First-principles data

[HSE06@PBE] GeSb2Te4, 2D sheet, ε = +2% along the shortest lattice translation, zero transverse strain: valence band maximum below the vacuum level = 5.19 eV
[PBEsol] half-Heusler TiCoSb [F-43m], biaxial ε_∥ = -2%, (111) plane: frequency of the lowest Γ-point optical mode (negative values denote imaginary frequencies) = 244.5 cm-1, mean clamped-ion dielectric constant = 19.61, directionally averaged long-wavelength refractive index = 4.429
[PBEsol] InSb3Se3Te3, sheet, on the lattice of BiSb3Se3Te3 (remark: doubtful): conduction band minimum below the vacuum level = 4.92 eV
[HSE06] Sn2Se3Te [P3m1]: calculated energy gap = 0.00 eV
[PBE] NbAs [I41md]: cell volume per atom = 17.7 Å3/atom [measured: volume = 17.39 Å³/atom (diffraction)]
[rigid-ion Morse (force field)] ZnO (zinc oxide), 2D sheet, biaxial in-plane strain ε = +1.5%: energy relative to the unstrained structure = 9.231 meV/atom, mean normal membrane stress (tension positive) = 2.373 N/m
[PBE] SnSi3C4 [P-43m], +1% biaxial strain in the (111) plane, other dimensions held: effective mass of electrons = 0.55 m0
[PBE+D3(BJ)] ZrVSe2Te2 [Pm], shear strain of +6.75% between the [010] and [001] directions: net spin moment = 0.22 μ_B/atom
[PBE] Tm2Co3Si5 (thulium cobalt silicide) [Ibam]: unit cell dimension a = 9.456 Å, b-axis lattice constant = 11.26 Å, c lattice constant = 5.472 Å
[r2SCAN] Ti2ZrMoSi4 (titanium zirconium molybdenum silicide) [C2/m]: cell volume per atom = 15.8 Å3/atom
[PBE] antiperovskite Mn3GaC [Pm-3m]: compression modulus = 213 GPa
[PET-OMAD-S (machine-learned potential)] ScIn3Al2N6 (scandium indium aluminum nitride) [P3m1]: Voigt–Reuss–Hill shear modulus = 59.18 GPa, E_VRH = 157.0 GPa, second-order elastic constant C11 = 233.4 GPa, second-order elastic constant C12 = 112.0 GPa, second-order elastic constant C13 = 102.4 GPa, second-order elastic constant C33 = 258.8 GPa
[PBEsol] SiGe3O8 [Immm], biaxial ε_∥ = -1.5%, (001) plane: unit cell dimension a = 5.589 Å, b-axis lattice constant = 6.075 Å, c lattice constant = 6.218 Å, mass density = 5.883 g/cm³, mean nearest-neighbor separation = 1.811 Å, shortest O nearest-neighbour distance = 1.780 Å
[GFN1-xTB (tight binding)] SnSi4C2Ge3 [Cm], -1% uniaxial strain parallel to [001]: calculated energy gap = 0.00 eV
[r2SCAN] InSn [Pm-3m] (remark: doubtful: it includes the strain energy of another functional's geometry): ΔE (vs. C222 phase) = 61.51 meV/atom
[PET-OMAD-S (machine-learned potential)] NaSn2As2 (sodium tin arsenide) [R-3m], biaxial ε_∥ = +1.5%, (0001) plane: energy relative to the unstrained structure = 3.502 meV/atom, half-trace of the in-plane stress tensor (compression negative) = 1.437 GPa
[r2SCAN] hcp Al, shear strain of +4.5% between the [1-100] and [11-20] directions (remark: doubtful: the differences between the cells may be largely numerical noise or rounding): N(E) within ~0.2 eV of E_F = 0.384 states/eV per atom, mean Fermi speed = 15.11 10⁵ m/s
[PBEsol] TaNbN2 (tantalum niobium nitride) [P3m1]: mass density = 9.765 g/cm³, mean nearest-neighbor separation = 1.970 Å, unit cell dimension a = 3.138 Å, c lattice constant = 6.017 Å, average distance from the Nb site to its 4 nearest neighbors = 2.067 Å
[GW (G0W0@PBE)] ZrO2 (zirconium oxide) [P4_2/nmc], +2.4% uniaxial strain parallel to [001]: calculated energy gap = 5.61 eV [measured: unstrained ZrO2 (tetragonal, P42/nmc): band gap = 5.8 eV]
[PBE] Zn5S2Se2Te [R3m], biaxial ε_∥ = +0.8%, (10-10) plane: energy relative to the unstrained structure = 0.869 meV/atom, half-trace of the in-plane stress tensor (compression negative) = 0.845 GPa
[PBE+D3(BJ)] Bi2Sb4Se2Te7 [C2/m]: unit cell dimension a = 22.09 Å, b-axis lattice constant = 4.243 Å, c lattice constant = 10.18 Å, mass density = 7.023 g/cm³, mean nearest-neighbor separation = 3.003 Å, angle β between the conventional lattice vectors a and c = 104.1 °
[PBE] ω-Ti: polycrystalline shear wave velocity = 3.724 km s⁻¹, θ_D from the mean sound velocity = 477.9 K [measured: Ti (P63/mmc): transverse speed of sound = 3125 m/s (298 K); Ti (phase not stated): Debye temperature = 420 K (mostly from low-temperature calorimetry)]
[CHGNet 0.3.0 (machine-learned potential)] hcp Ru [P6_3/mmc], biaxial ε_∥ = +2%, (0001) plane (remark: without LO-TO splitting): highest phonon wavenumber at q = 0 (without LO–TO splitting) = 117 cm-1
[HSE06] zincblende ZnTe: calculated direct band gap = 2.300 eV [measured: band gap = 2.26 eV (bulk)]